Calculated properties

[r²SCAN+D3(BJ)] simple cubic elemental phosphorus, under an applied pressure of 5 GPa: density of states within about 0.2 eV of the Fermi level = 0.278 states/eV per atom, mean Fermi velocity = 16.84 10⁵ m/s
[PBEsol] ZrTi2SnS8 in No. 12: formation energy = -1.11 eV per atom
[MS-B86bl] Ga3Al2N4P in No. 160 (remark: doubtful: it includes the strain energy of another functional's geometry): formation energy = -0.55 eV per atom
[PET-MAD-S 1.6 (machine-learned potential)] wurtzite indium monoantimonide in No. 186, -1.2% strain applied along the [0001] axis: volume = 34.7 Å³ per atom; vs lab value: unstrained InSb (F-43m): volume = 34.12 Å³/atom (diffraction)
[r²SCAN] FeCo8 in I4/mmm, +0.8% uniaxial strain along [100]: density of states within about 0.2 eV of the Fermi level = 0.688 states/eV per atom, spin polarisation near the Fermi level = -64.35 %, largest spin moment on one atom = 2.817 μB
[r²SCAN] Ti8Ni3Ag in No. 123: formation energy = -0.23 eV per atom
[vdW-DF2] CsNpAgS3 in No. 63, (001) in-plane biaxial strain of +3.6%, no out-of-plane cell relaxation: density of states within about 0.4 eV of the Fermi level = 0.587 states/eV per atom, spin polarisation near the Fermi level = 99.99 %, largest spin moment on one atom = 3.217 μB
[HSE06+BSE] RbAlPH in No. 186: refractive index at 589 nm with excitons = 2.626